Task: estimate the PBE+D3(BJ) result for hexagonal GaTe [P63/mmc].
Answer: atomic volume 30 Å3/atom
Experimentally, GaTe (C2/m) has a volume of 29.94 Å³/atom (diffraction).

Task: estimate the DFT-HSE06 result for ordered Mg0.5Zn0.5VF5 [C2].
Answer: total magnetic moment per atom 0.3 μB per atom